compound & symmetry & case & experimental value & functional & result \\
\hline
rock-salt calcium monotelluride & Fm-3m & lattice parameters and atomic positions from r2SCAN+rVV10 & optical gap 4.1 eV & TASK & calculated band gap 2.73 eV \\
α-bismuth trioxide & P2_1/c & - & volume 16.47 Å³/atom (diffraction) & r2SCAN+D3 & volume 16.3 Å³ per atom \\
paraelectric antimony sulfide iodide & - & - & optical gap 1.95 eV (paraelectric, 300 K, optical absorption edge) & HSE06 hybrid DFT & calculated band gap 2.36 eV \\
BaTi5O11 & P21/c & - & - & BLYP & formation energy -3.21 eV per atom \\
praseodymium monoarsenide & Fm-3m & - & formation enthalpy -73.4 kcal/mol (NaCl structure) & vdW-DF2 & formation energy -1.52 eV per atom \\
2H-molybdenum(IV) selenide & - & - & static permittivity 17.8 (2H, in the basal plane, infrared reflectivity) & PBE0 & static dielectric constant 10.8 \\
KS4SiYb & P2_1 & geometry: r2SCAN & - & r2SCAN0 & calculated least direct gap 3.67 eV \\
La3Si2 & P4/mbm & - & - & HSE06+D3 & net magnetic moment 0.12 μB per atom \\